First-principles data

- AlGa2Nb4O16Sc in P1: HSE06 hybrid DFT computed E_gap 4.72 eV
- HfS2Se2Ti in Pm, ultrathin sheet, 3 ML: r2SCAN meta-GGA computed E_gap 0.17 eV
- Cu2GaTi in Fm-3m: r2SCAN meta-GGA computed E_gap 0.00 eV
- ruthenium(IV) oxide in C2/m: vdW-DF-C09 computed E_gap 0.00 eV [experimental value: RuO2 (P42/mnm): band gap = 0 eV (a metal, no gap)]
- Ta2NbSbO10 in Pm: WC computed E_gap 1.87 eV
- In4Pd5Zr in P4/mmm: HSE12s computed E_gap 0.00 eV
- (1 1 0)-oriented Fe4Hf5Mn surface in P4/mmm, 6.6 Å thick film: HSE06 hybrid DFT computed E_gap 0.00 eV
- Sr2InNbO6 in P21/c, (010) surface, 11.5 Å film: HSE06 hybrid DFT computed E_gap 4.20 eV